## LaRh6Ge4 (No. 187)
r2SCAN results
shear modulus: 82 GPa
Young's modulus: 216 GPa

## Nd3Lu (Pm-3m)
r2SCAN results
density: 7.48 g/cm³
energy above competing phases: 29 meV/atom
states at Fermi level: 1.28 per eV per atom

## PdPtTe3 (No. 166)
r2SCAN results
net moment: 0.0 μB per atom

## YZr (No. 57)
PBEsol results
density: 5.59 g/cm³
energy above competing phases: 45 meV/atom
states at Fermi level: 1.16 per eV per atom

## calcium tellurite (No. 148)
r2SCAN results
shear modulus: 21 GPa
Young's modulus: 56 GPa

## AgZnGaSe3 (No. 8)
AMSET without the carriers' screening of phonons (r2SCAN's bands fitted to HSE06's, with spin-orbit coupling) results
share of polar phonons in the pure crystal's scattering of electrons at 600 K: 96 %
ratio of the best axis's peak power factor with electrons at 600 K by AMSET to the worst axis's at that doping: 1.4
peak power factor with electrons at 600 K by AMSET along the best axis: 6.0 μW/(cm K²)
conductivity with 10¹⁹ electrons per cm³ at 600 K by AMSET: 228 S/cm
mobility with 10¹⁹ electrons per cm³ at 600 K by AMSET: 143 cm²/(V s)

## scheelite-type calcium molybdate (No. 88)
HSE06 results
calculated least direct gap: 4.89 eV
experiment: band gap = 4.5 eV (tetragonal scheelite, single crystal, optical absorption)

## Ta3S2 (No. 139)
vdW-DF-cx results
energy of formation: -0.7 eV per atom

## Sn2Sb2Se5 (No. 164)
an optimally tuned hybrid (PBE-based) results
tuned share of exact exchange at short range: 19.5 %
spread of the Wannier function that it's tuned on: 4.35 Å²

## K3V3O8 (No. 164)
r2SCAN results
bulk modulus: 61 GPa

## Mg3MoO6 (No. 146)
HSE06 results
calculated least direct gap: 4.16 eV
density: 4.21 g/cm³
energy above competing phases: 64 meV/atom

## stannite Cu2ZnSiTe4 (I-42m)
an optimally tuned hybrid with spin-orbit coupling results
calculated band gap: 1.0 eV
experiment: band gap = 1.47 eV (tetragonal)

## beta-KSiH3 (Pnma)
strained cells' levels (r2SCAN, without spin-orbit coupling) results
electrons' deformation potential: 2.1 eV

## Pd3Sn2Sb (No. 63)
r2SCAN+rVV10, from the optical spectrum results
plasma energy of the free electrons: 5.60 eV

## MnBO3 (No. 15), temperature: 300
Boltzmann equation in the hybrid HSE06 results
remark: without scattering by spins
mean lattice thermal conductivity at 300 K by the Boltzmann equation in HSE06: 14.84 W/(m K)
lattice thermal conductivity in its worst direction at 300 K by the Boltzmann equation in HSE06: 6.50 W/(m K)
ratio of the best direction's lattice thermal conductivity to the worst's at 300 K by the Boltzmann equation in HSE06: 3.20

## ordered Mg0.25Zn0.75Se (No. 121)
r2SCAN results
lattice thermal conductivity along a at 300 K by the Boltzmann equation in r2SCAN: 12.94 W/(m K)
lattice thermal conductivity along b at 300 K by the Boltzmann equation in r2SCAN: 12.94 W/(m K)
lattice thermal conductivity along c at 300 K by the Boltzmann equation in r2SCAN: 12.88 W/(m K)
free path beyond which half of the heat is carried at 300 K by the Boltzmann equation in r2SCAN: 161.1 nm
mean lattice thermal conductivity with one isotope of each element at 300 K by the Boltzmann equation in r2SCAN: 13.47 W/(m K)
share of the heat-carrying phonons' scattering that is by four-phonon collisions at 300 K by the Boltzmann equation in r2SCAN: 15.0 %

## Mn3Cr(PO4)4 (No. 6)
r2SCAN+U results
net moment: 0.0 μB per atom

## HoCrTeO6 (No. 163)
r2SCAN+U results
remark: 4f moments left out
largest atomic moment: 2.42 μB
magnetisation: 0.00 T
lead of parallel spins over the best other order: -6 meV per magnetic atom

## Cu2SiTe3 (No. 9)
r2SCAN+rVV10 with independent particles and HSE06's gap, at long wavelengths results
long-wave birefringence by independent particles: 0.243
long-wave refractive index by independent particles: 3.55

## dicobalt germanide (No. 62)
r2SCAN results
density: 9.30 g/cm³
energy above competing phases: 86 meV/atom
cohesive energy: 4.41 eV/atom
states at Fermi level: 0.58 per eV per atom
experiment: Co2Ge (hexagonal, P63/mmc): density = 8.91 g/cm³

## Al2Si2O7 (C2/c)
evGW0 from r2SCAN results
least direct gap by evGW0: 9.21 eV

## ordered ZnSn0.5Ge0.5N2 (No. 31), temperature: 300, mass of: Ge, mass: 28.1
Boltzmann equation in the hybrid HSE06, with Ge's mass set to 28.1 results
mean lattice thermal conductivity at 300 K by the Boltzmann equation in HSE06, with one element's mass changed: 45.40 W/(m K)
lattice thermal conductivity in its best direction at 300 K by the Boltzmann equation in HSE06, with one element's mass changed: 47.87 W/(m K)
lattice thermal conductivity in its worst direction at 300 K by the Boltzmann equation in HSE06, with one element's mass changed: 40.80 W/(m K)
ratio of the best direction's lattice thermal conductivity to the worst's at 300 K by the Boltzmann equation in HSE06, with one element's mass changed: 1.17
mean lattice thermal conductivity with one isotope of each element at 300 K by the Boltzmann equation in HSE06, with one element's mass changed: 49.22 W/(m K)
mean width of the phonons, as a share of their frequency, at 300 K by the Boltzmann equation in HSE06, with one element's mass changed: 0.64 %

## SbTe2Se6 (No. 2)
r2SCAN+rVV10 results
energy of formation: 0.0 eV per atom

## LaBi5O9 (No. 8)
r2SCAN+rVV10 results
energy of formation: -1.7 eV per atom

## MnP-type tungsten phosphide, (101) face
r2SCAN results
work function: 4.7 eV

## Sr4Cu2O7 (No. 65)
r2SCAN+U results
bulk modulus: 58 GPa

## Ag2MoO4 (Fd-3m)
r2SCAN+rVV10 results
density: 6.32 g/cm³
energy above competing phases: -17 meV/atom
cohesive energy: 4.72 eV/atom
experiment: density = 6.18 g/cm³

## Zr2BBr2 (No. 166)
r2SCAN results
plasma energy in r2SCAN: 3.50 eV
resistivity at 300 K of a square wire 8 nm wide in r2SCAN: 34.8 μΩ cm
phonon-limited resistivity at 77 K by Ziman's formula: 3.88 μΩ cm
Drude lifetime of the electrons at 300 K in r2SCAN: 12.2 fs
rise of the phonon-limited resistivity with temperature at 300 K in r2SCAN: 0.418 % per K
ratio of the highest to the lowest resistivity by direction in r2SCAN: 83.74

## Sc2GaSn3 (No. 38)
r2SCAN results
net moment: 0.0 μB per atom

## Ba2CaIrO6 (No. 225)
r2SCAN results
density: 6.83 g/cm³
energy above competing phases: -96 meV/atom
cohesive energy: 5.43 eV/atom

## MgMnGe (No. 129)
r2SCAN results
net moment: 0.0 μB per atom

## BaAu3Cd2 (Pnma), (201) surface
r2SCAN results
surface energy: 0.6 J/m²